With PBEsol, we obtain for Bi2RuFeO6 (#146) (remark: doubtful: it includes the strain energy of another functional's geometry) a formation enthalpy of -1.09 eV per atom.
Calculations on Cd2HgS2Se (P3m1) with PBE yield a formation enthalpy of -0.46 eV per atom.
Calculations on Ti2Ta2Ir5Ni (#99) with PET-OMat-S (machine-learned potential) yield a formation enthalpy of -0.54 eV per atom.
With SevenNet-0 (machine-learned potential), we obtain for ScAlN2 (#166) a formation enthalpy of -1.54 eV per atom.
Calculations on Li5VO5 (#15) with PBE+U yield a formation enthalpy of -2.36 eV per atom.
With r²SCAN+rVV10, we obtain for Mn2FePd9 (P4/mmm) (remark: doubtful: it includes the strain energy of another functional's geometry) a formation enthalpy of -0.30 eV per atom.
Calculations on Sn6Pb2SSe5Te2 (#6) with PBE (remark: doubtful: it includes the strain energy of another functional's geometry) yield a formation enthalpy of -0.40 eV per atom.
With r2SCAN, we obtain for ThCoPb (#189) a formation enthalpy of -0.24 eV per atom.
With PBE+U, we obtain for NaCoBiO4 (#95) a formation enthalpy of -1.45 eV per atom.
With PBE, we obtain for Ca2NdIn (#225) a formation enthalpy of -0.11 eV per atom.
With vdW-DF-C09, we obtain for LaYSc2O6 (#155) (remark: doubtful: it includes the strain energy of another functional's geometry) a formation enthalpy of -3.92 eV per atom.
Calculations on WMo3Se2Te6 (#156) with LDA (remark: doubtful: it includes the strain energy of another functional's geometry) yield a formation enthalpy of -0.32 eV per atom.
Calculations on LaAlO3 (P3m1) with SevenNet-l3i5 (machine-learned potential) yield a formation enthalpy of -2.78 eV per atom. As measured, La2Al2O6 (R-3c) has a formation enthalpy of -3588 kJ/mol (298 K).
Calculations on potassium chloride with PBE yield a formation enthalpy of -2.00 eV per atom. Experiment gives KCl (Fm-3m) a formation enthalpy of -436.5 kJ/mol (298 K).
With PBE, we obtain for Cd3Pb3Se2Te4 (#156) a formation enthalpy of -0.37 eV per atom.
Calculations on Zn2PCl (#156) with PET-OMAD-S+D3(BJ) (machine-learned potential) yield a formation enthalpy of -0.37 eV per atom.
With AM05, we obtain for HgGe4S5 (I4/mmm) (remark: doubtful: it includes the strain energy of another functional's geometry) a formation enthalpy of -0.16 eV per atom.
Calculations on HgO (P3221) with revPBE+D3(BJ) yield a formation enthalpy of -0.27 eV per atom. In experiments on HgO (P3221), the formation enthalpy is -89.54 kJ/mol, or -0.464 eV/atom (red hexagonal).
With PBE+D3(BJ), we obtain for Al3PAs2 (#119) a formation enthalpy of -0.47 eV per atom.
Calculations on CdGeTi2O6 (#146) with PBE yield a formation enthalpy of -2.22 eV per atom.
With PBEsol, we obtain for MgZnSnO4 (#74) a formation enthalpy of -1.93 eV per atom.
Calculations on Y2In2AlN5 (R-3m) with MACE-MPA-0+D3(BJ) (machine-learned potential) yield a formation enthalpy of -0.88 eV per atom.
With vdW-DF-cx, we obtain for HfVN2 (#187) (remark: doubtful: it includes the strain energy of another functional's geometry) a formation enthalpy of -1.66 eV per atom.
With MACE-MPA-0 (machine-learned potential), we obtain for AgZn3SbO6 (#167) a formation enthalpy of -1.21 eV per atom.
With PBE, we obtain for Sr2Mn17C3 (#166) a formation enthalpy of 0.11 eV per atom.
Calculations on OsIrTe4 (P2/m) with PBE (remark: doubtful: it includes the strain energy of another functional's geometry) yield a formation enthalpy of 0.11 eV per atom.
With PBE, we obtain for IrRhCo2 (#166) (remark: doubtful: it includes the strain energy of another functional's geometry) a formation enthalpy of 0.09 eV per atom.
Calculations on BiTaO4 (Cmmm) with PBEsol (remark: doubtful: it includes the strain energy of another functional's geometry) yield a formation enthalpy of -2.17 eV per atom.
Calculations on Cu2TlS2 (I4/mmm) with rev-vdW-DF2 yield a formation enthalpy of -0.35 eV per atom.
With PET-OMAD-S (machine-learned potential), we obtain for Mo2Ti2CN3 (R3m) a formation enthalpy of -1.00 eV per atom.
Calculations on PbSiC2 (#156) with r2SCAN yield a formation enthalpy of 0.77 eV per atom.
Calculations on δ-V2O5 (C2/c) with PBE yield a formation enthalpy of -2.23 eV per atom. As measured, V2O5 (Pmmn) has a formation enthalpy of -1550 kJ/mol (298 K, Kubaschewski thermochemical tables).